Simulation summary

| crystal | space group | method | volume [Å^3/atom] | experiment |
|---|---|---|---|---|
| hexagonal PrAg2Al3 | No. 191 | GGA-PBEsol | 19.1 | - |
| FeSi-type OsSi | P213 | r²SCAN | 13.5 | volume 13.22 Å³/atom (diffraction) |